DFT results

## InNbO4 (space group P2/c), (001) surface, 10.4 Å film
PBE results
ionization potential: 6.73 eV

## LaYO3 (space group P3m1), (11-20) surface, 7.6 Å film
PBE results
ionization potential: 4.18 eV

## InGaAlP3(11-20) (space group #156), film thickness 5.9 Å
MS2 results
ionization potential: 5.68 eV

## o-HfO2(100) (space group #29), film thickness 10.5 Å
PBEsol results
ionization potential: 7.09 eV

## HgZnSeTe (space group R3m), (11-20) surface, 6.5 Å film
PBEsol results
ionization potential: 5.30 eV

## 2H-WS2 (space group P63/mmc), sheet, 3 layers
r2SCAN+rVV10 results
ionization potential: 5.44 eV
expt.: WS2 (R3m): ionisation energy = 5.74 eV (film, 1 layer)

## In2TeSe (space group #8), sheet, 2-layer
PBEsol+D3 results
remark: doubtful
ionization potential: 5.18 eV

## Bi3Sb3Se4Te5 (space group #8), sheet, 2-layer
PBE+D3(BJ) results
remark: doubtful
ionization potential: 4.88 eV

## SnPbO2 (space group #129), sheet, 4-layer
r2SCAN results
ionization potential: 4.94 eV

## chalcopyrite CuInSe2 (space group I-42d), (110) surface, 8.3 Å film
PBEsol results
ionization potential: 5.06 eV
expt.: CuInSe2 (I-42d): ionisation energy = 5.65 eV (single crystal, (011) face, photoelectron spectroscopy)

## GaAl2As3(100) (space group #119), film thickness 10.0 Å
HSE06@PBE results
ionization potential: 5.59 eV

## MgZn2O3 (space group P3m1), (11-20) surface, 6.4 Å film
LDA results
ionization potential: 5.96 eV

## Sc4O3Se2S(100) (space group #5), film thickness 13.2 Å
PBE results
remark: doubtful: the cells may differ in a second way, such as a distortion that only some of them made, so their differences needn't come from the stated change
ionization potential: 5.14 eV

## chalcopyrite CuInS2(110), film thickness 5.8 Å
PBEsol results
ionization potential: 5.21 eV
expt.: CuInS2 (I-42d): ionisation energy = 5.05 eV

## SnCO4(100) (space group #82), film thickness 4.8 Å
HSE06@PBE results
ionization potential: 9.15 eV

## In2GaSb3(100) (space group #119), film thickness 4.6 Å
HSE06 results
ionization potential: 5.19 eV

## WO2F2 (space group #26), sheet, 1L
PBE results
ionization potential: 8.82 eV

## CdTe, (110) film, about 9 Å thick, with S for the outermost Te
PBE results
ionization potential: 5.52 eV

## ZrS2, sheet
LDA results
ionization potential: 6.49 eV

## 1T-HfS2, sheet, 3-layer
LDA results
ionization potential: 6.36 eV

## InBP2(11-20) (space group #160), film thickness 3.7 Å
PBE results
ionization potential: 5.37 eV

## In2Al2N3As(010) (space group #8), film thickness 7.0 Å
PBEsol results
ionization potential: 5.23 eV

## In2AlSb2As (space group P3m1), (11-20) surface, 8.9 Å film
HSE03 results
ionization potential: 5.12 eV

## TiO2(B) (space group C2/m), (100) surface, 11.8 Å film
PBE results
ionization potential: 7.51 eV
expt.: TiO2 (anatase, I41/amd): ionisation energy = 7.3 eV (valence band maximum relative to vacuum)

## zinc blende SiC(110), 9.3 Å thick hydrogen-passivated film
LDA results
ionization potential: 5.24 eV

## antifluorite K2Se(111), film thickness 17.2 Å
PBE results
ionization potential: 3.36 eV

## MgF2(001) (space group #205), film thickness 7.4 Å
PBE results
ionization potential: 8.10 eV

## InGaSe2, sheet
PBE results
remark: doubtful
ionization potential: 5.97 eV

## tetragonal γ-LiAlO2(001), film thickness 7.9 Å
HSE06@PBE results
ionization potential: 7.63 eV

## beta-GaS, sheet, 4-layer
LDA results
ionization potential: 5.68 eV
expt.: GaS (P63/mmc): ionisation energy = 6.5 eV (ultraviolet photoemission in ultrahigh vacuum)

## BC2N (space group P2221), (110) surface, 10.2 Å film
MS2 results
ionization potential: 5.60 eV

## MoSeTe (space group #164), sheet, 1L
PBE+D3(BJ) results
remark: doubtful
ionization potential: 4.74 eV